First-principles data

H2O (Cmc21) / rev-vdW-DF2 / volume per atom 10.0 Å³/atom [expt.: volume = 10.72 Å³/atom (diffraction)]
tetragonal lithium zinc germanide (LiZnGe) (P4/nmm, #129) / DFT-PBEsol / volume per atom 16.3 Å³/atom [expt.: LiZnGe (P-6m2): volume = 16.49 Å³/atom (diffraction)]